Calculated properties

r2SCAN predicts that TiAg in Pmma (remark: without LO-TO splitting) has a highest zone-center phonon frequency of 221 cm-1.
SOGGA gives Mg₇Ga in Fm-3m a lowest optical phonon at the zone centre (negative if imaginary) of 89.07 cm⁻¹.
r2SCAN predicts that CaZrSiGeO₇ in P1 has a volume of 13.0 Å³/atom.
rev-vdW-DF2 predicts that SnGe3S2Se6 in Pm has a volume of 23.4 Å³/atom.
HSE06 gives Hf₂AlO in P6₃/mmc a density of states within about 0.2 eV of the Fermi level of 0.376 states/eV per atom.
PET-OMat-S (machine-learned potential) gives BaSrAg₂PAs in Imm2 a shear modulus (Hill average) of 29.19 GPa, a Young's modulus (Hill average) of 73.14 GPa, a highest zone-centre vibration of the computed cell of 247.1 cm⁻¹, an energy of mixing from Sr2Ag2PAs and Ba2Ag2PAs in the P-6m2 structure of 8.280 meV/atom, a Poisson's ratio (Hill average) of 0.253 and a longitudinal speed of sound in a polycrystal of 3.910 km/s.
PBEsol predicts that Ni₂AuCd in P4/mmm has a lowest optical phonon at the zone centre (negative if imaginary) of 83.68 cm⁻¹.
WC gives Cs₂SeI₄ in I4/mmm (+2.4% biaxial strain in the (001) plane, other dimensions held) an energy relative to the unstrained cell of 2.163 meV/atom and a mean in-plane stress, positive in tension of 0.314 GPa.
PBEsol gives Ag₄Sn in C2/m a lowest optical phonon at the zone centre (negative if imaginary) of 80.52 cm⁻¹, an electron-phonon coupling constant λ of 0.297 and an electrons' mean free path at 300 K of 15.95 nm.
HISS predicts that Pt2Si in I4/mmm (+5.4% shear strain between [110] and [001]) has a density of states within about 0.2 eV of the Fermi level of 0.194 states/eV per atom, a mean Fermi velocity of 12.90 10⁵ m/s, an energy relative to the unstrained cell of 10.27 meV/atom and a shear stress of 4.053 GPa.
SevenNet-l3i5 (machine-learned potential) predicts that InAl₄P₃As₂ in Imm2 has a lowest optical phonon at the zone centre (negative if imaginary) of 67.25 cm⁻¹.
PBEsol gives MnPt₂ in Immm (on the lattice of VPt2) a net magnetic moment of 1.10 μB/atom.
Measurements on MgTiO3 (R-3) find a volume of 10.26 Å³/atom (diffraction). rigid-ion Morse (force field) gives MgTiO3 in Cmcm a volume of 10.1 Å³/atom.
r2SCAN predicts that BaSbO₃ in R3 has a formation energy of -2.08 eV/atom.
In the lab, unstrained Cu2HgI4 (I-42m) shows a volume of 32.45 Å³/atom (diffraction). HSE06 predicts that β-Cu2HgI4 in I-42m (+1.5% uniaxial strain along [001]) has a volume of 34.5 Å³/atom.
DD-r2SCANH gives AgIn2S3I in Cm a theoretical smallest direct gap of 2.313 eV.
PET-OMat-S (machine-learned potential) gives CoPt₈ in I4/mmm (remark: without LO-TO splitting) a highest zone-center phonon frequency of 171 cm-1.
PBEsol predicts that K2Li2SeTe in P4mm (-2.4% uniaxial strain along [110]) has a lowest optical phonon at the zone centre (negative if imaginary) of 78.35 cm⁻¹, a mean electronic relative permittivity of 4.405 and a long-wavelength refractive index (mean over directions) of 2.099.
r2SCAN predicts that Pb₃CdSTe₃ in Amm2 has a mean electron effective mass of 0.22 m_e.
r2SCAN gives NiAs-type SnCu (+2% biaxial strain in the (0001) plane) (remark: without LO-TO splitting) a highest zone-center phonon frequency of 237 cm-1.
r2SCAN+D3(BJ) gives SOF₂ (thionyl difluoride) in P1 a lowest optical phonon at the zone centre (negative if imaginary) of 71.86 cm⁻¹.
PET-MAD-S 1.6 (machine-learned potential) predicts that Fr2KBiH2F4 in I4/mmm has a formation energy of -1.89 eV/atom.
When unstrained FeSi (cubic, P213) is measured, the highest zone-centre phonon is 466 cm⁻¹ (single crystal, 20 K, infrared reflectivity with Kramers-Kronig analysis). PBEsol predicts that FeSi (iron monosilicide) in Pm-3m (+2% biaxial strain in the (110) plane) (remark: without LO-TO splitting) has a highest zone-center phonon frequency of 348 cm-1.
r2SCAN predicts that CsMgSbBr₆ in P312 (at 1.5 GPa) has a density of 3.883 g/cm³, a mean distance to the nearest neighbour of 2.764 Å, a shortest distance from Sb to its first shell of neighbours of 2.798 Å, a longest distance from Sb to its first shell of neighbours of 2.798 Å and a change in volume of -9.851 %.
r2SCAN predicts that Sr₂YS₃ in P-3m1 (on the lattice of Ca2YS3) has a resistivity from phonons at 300 K (in the basal plane) of 18.78 μΩ cm, a resistivity from phonons at 300 K (along c) of 79.70 μΩ cm, an electron-phonon coupling constant λ of 0.219 and an electrons' mean free path at 300 K of 11.49 nm.
r2SCAN gives Ca2AgAlTe4 in I-42m a formation energy of -0.99 eV/atom.
r2SCAN gives Ca₂FeO₃ in P-3m1 a largest spin moment on one atom of 3.615 μB.
LDA gives SbO in P-3m1 a volume of 17.0 Å³/atom.
PBEsol predicts that ZrRu₃B in Pm-3m (on the lattice of TaRu3B) has an electron-phonon coupling constant λ of 0.220 and an electrons' mean free path at 300 K of 15.45 nm.
WC gives Cd₂MgZn₃S₂Se₄ in P1 a theoretical band gap of 1.46 eV.
HSE06+D3 predicts that ZrS₂ (zirconium disulphide) in P6₃mc (-4.5% biaxial strain in the (0001) plane) has a volume of 21.8 Å³/atom.
r2SCAN predicts that Sc₂GeSe in P6₃/mmc has a density of states within about 0.2 eV of the Fermi level of 0.173 states/eV per atom.